compound, space group, system, method, remark, result, measured
CSi9, "I-4, tetragonal", -, PET-OMAD-S (machine-learned potential), -, lowest q = 0 optical phonon frequency ν_opt (minus sign if imaginary) 171.7 cm⁻¹; mean phonon thermal conductivity κ_ph at a temperature of 300 K 58.03 W/mK; lattice thermal conductivity κ_⊥ (normal to c) at 300 K 58.56 W/mK; lattice contribution to the c-axis thermal conductivity at 300 K 56.97 W/mK; lattice thermal conductivity (κ_xx + κ_yy + κ_zz)/3 at 300 K with one isotope per element 59.82 W/mK, -
Ba3N2, "R-3c, rhombohedral", -, DFT (r2SCAN), -, lowest q = 0 optical phonon frequency ν_opt (minus sign if imaginary) 58.54 cm⁻¹, -
CaBa4S5, "I4/mmm, tetragonal", -, DFT-PBEsol, -, volume 30.1 A^3/atom, -
NbLaGe, "P4/nmm, tetragonal", -, hybrid DFT (HSE06), -, lowest q = 0 optical phonon frequency ν_opt (minus sign if imaginary) 81.51 cm⁻¹, -
Y2BiO2, I4/mmm, -, HISS, without LO-TO splitting, highest optical phonon frequency at Γ 554 cm⁻¹, -
RhMo2NbTa2, "I4/mmm, tetragonal", -, DFT (r2SCAN), -, volume 16.4 A^3/atom, -
AgPt2V, "P4/mmm, tetragonal", -, DFT (r2SCAN), -, DOS within ~0.2 eV of E_F 0.699 states/eV per atom; average Fermi velocity 4.788 10⁵ m/s, -
RuNb4, "R-3m, rhombohedral", -, MS0, -, DOS within ~0.4 eV of E_F 0.647 states/eV per atom, -
SiC, "I212121, orthorhombic", under biaxial strain of +0.5% in the (001) plane, DFT (r2SCAN), -, first-shell Si bond distance (max.) 2.226 angstrom; ε_zz (z normal to the (001) plane) -0.391 %, -
Sc2GeTe, "P63/mmc, hexagonal", uniaxial [11-20] strain of +2.4%, DFT-PBEsol, -, volume 22.7 A^3/atom, -
Bi2KCsO4, "C2, monoclinic", -, hybrid DFT (HSE06), -, computed band gap 3.19 eV, -
BiSbOS2, "P4/nmm, tetragonal", -, r2SCAN+rVV10, doubtful: it includes the strain energy of another functional's geometry, formation enthalpy -0.80 eV/atom, -
AlAcK2Se4, "P2/m, monoclinic", -, DFT (r2SCAN), -, hole effective mass m_h* harmonically averaged over directions 0.455 m0, -
ZrIn2Zn, I4/mmm, -, WC, -, DOS within ~0.2 eV of E_F 0.706 states/eV per atom; average Fermi velocity 4.668 10⁵ m/s, -
Nb2CdC, P63/mmc, -, hybrid DFT (HSE06), -, volume 15.6 A^3/atom, -
InLiC, "F-43m, cubic", -, DFT-PBEsol, -, formation enthalpy 0.40 eV/atom, -
Mg2Na2PAs, "P4mm, tetragonal", -, hybrid DFT (HSE06), -, computed band gap 2.10 eV, -
GaBiO4, Cmmm, -, DFT-PBEsol, doubtful, lowest q = 0 optical phonon frequency ν_opt (minus sign if imaginary) 88.08 cm⁻¹, -
MoTa5, "Cmmm, orthorhombic", -, DFT-PBEsol, -, bulk elastic modulus 218 GPa, -
YLa2Mg, "P4mm, tetragonal", -, DFT (r2SCAN), without LO-TO splitting, highest optical phonon frequency at Γ 207 cm⁻¹, -
FrRb2Ag3Sb2, R-3m, -, MS0, -, formation enthalpy -0.39 eV/atom, -
Ta3W2, I4/mmm, -, r2SCAN+SOC, -, DOS within ~0.2 eV of E_F 0.849 states/eV per atom, -
NbCsS2, "P-6m2, hexagonal", -, DFT (r2SCAN), doubtful: the gap is so narrow that the bands may be inverted, CBM effective mass 0.76 m0, -
HfTeSe, "C2/m, monoclinic", under biaxial strain of +0.75% in the (100) plane, r2SCAN+D3(BJ), without LO-TO splitting, highest optical phonon frequency at Γ 203 cm⁻¹, -
NaAg3Br3I, P4/mmm, -, DFT-PBEsol, -, volume 24.6 A^3/atom, -
NiAs-type SnCu, P63/mmc, -2.4% biaxial strain in the (10-10) plane, TM, doubtful, strain-induced change in total energy 8.911 meV per atom, -
ZrTiSi, I4/mmm, -, hybrid DFT (HSE06), -, DOS within ~0.2 eV of E_F 0.736 states/eV per atom; G_H 54.60 GPa; Young's modulus E in the Hill approximation 145.3 GPa; elastic stiffness coefficient c11 176.3 GPa; elastic stiffness coefficient c12 153.1 GPa; elastic stiffness coefficient c13 82.54 GPa, -
Y2OH4, "R-3m, rhombohedral", -, DFT (r2SCAN), -, hole effective mass m_h* harmonically averaged over directions 0.135 m0, -
cubic perovskite BaNbO3, Pm-3m, at 15 GPa, PET-OMAD-S (machine-learned potential), without LO-TO splitting, highest optical phonon frequency at Γ 636 cm⁻¹, -
4H-Ge, "P63/mmc, hexagonal", input structure in space group P63/mmc, Tersoff (force field), -, ΔE vs. the cubic diamond phase 0.000 meV per atom, -
rutile TiO2, -, -, DFT (r2SCAN), -, volume 10.4 A^3/atom, volume 10.41 Å³/atom (diffraction)
NbTa3Hf2C6, "P-3m1, trigonal", -, HISS+SOC, -, computed band gap 0.00 eV, -